1. SnBi2Sb2 (R-3m): r²SCAN+rVV10, from the Fermi surface mean free-carrier plasma frequency ω<sub>pl</sub> 9.37 eV
2. cubic ScFeCo<sub>2</sub> (Fm-3m, no. 225), (311) surface plane: r2SCAN meta-GGA vacuum work function 3.38 eV
3. monoclinic YBiSb<sub>2</sub>O<sub>8</sub> (P2/c, no. 13): HSE06 hybrid DFT theoretical electronic band gap 4.09 eV
4. triclinic Sr<sub>3</sub>Ga<sub>3</sub>N<sub>5</sub> (P-1, no. 2): the Wannier-Mott model (on r²SCAN's masses and permittivity) excitonic binding energy E<sub>B</sub> from the Mott–Wannier model 0.075 eV, a<sub>exc</sub> (Wannier-Mott) 17.1 Å
5. orthorhombic LiLaMg<sub>2</sub> (Cmcm, no. 63), (041) surface plane: r2SCAN meta-GGA vacuum work function 2.82 eV
6. tetragonal Na<sub>4</sub>Pt<sub>2</sub>O (I4/mmm, no. 139): r2SCAN meta-GGA formation energy per atom -0.64 eV/atom
7. monoclinic ZnBe<sub>2</sub>Te<sub>3</sub> (Cc, no. 9): r2SCAN meta-GGA average volume per atom 24.5 Å^3/atom
8. monoclinic AlBS<sub>3</sub> (Cc, no. 9): time-dependent r²SCAN TDDFT principal electron energy-loss peak position 20.1 eV
9. chalcopyrite cadmium germanium diphosphide: r2SCAN meta-GGA average volume per atom 22.4 Å^3/atom [measured: volume = 22.15 Å³/atom (diffraction)]
10. tetragonal Sr<sub>2</sub>AgInP<sub>2</sub>H<sub>2</sub> (P-4m2, no. 115): r2SCAN meta-GGA average volume per atom 19.5 Å^3/atom
11. triclinic Cs<sub>2</sub>TiSnMo<sub>2</sub>O<sub>8</sub>(AsO<sub>4</sub>)<sub>2</sub> (P-1, no. 2): r2SCAN meta-GGA magnetization M 0.00 μB per atom
12. orthorhombic RbBiF<sub>4</sub> (Pnma, no. 62): r2SCAN meta-GGA calculated density 6.41 g/cm³, E<sub>compound</sub> − E<sub>competing</sub> phases -8 meV atom⁻¹, E<sub>coh</sub> per atom 3.87 eV/atom [measured: RbBiF4 (Fm-3m): density = 6.3 g/cm³]
13. tetragonal AlCrZr<sub>12</sub>N<sub>16</sub> (P4/mmm, no. 123): DFT (PBEsol) (remark: the magnetic order is undecided) maximum local magnetic moment 2.10 μ_B, magnetic polarization J 0.00 T, unsigned degree of spin polarisation at E<sub>F</sub> 0.00 %, energy advantage of parallel spin alignment over the best alternative arrangement -2 meV per magnetic atom
14. NF3 (R3m), (41-50) surface: r²SCAN+rVV10 specific surface energy 0.08 J m-2
15. orthorhombic Sr<sub>2</sub>Rh<sub>5</sub>B<sub>4</sub> (Fmmm, no. 69), spin-orbit: if heavy: linear response in r²SCAN dimensionless e-ph coupling constant 0.65
16. Cs2Cr3Te4 (C2/c): HSE06 hybrid DFT theoretical direct gap E<sub>g</sub>^dir 1.61 eV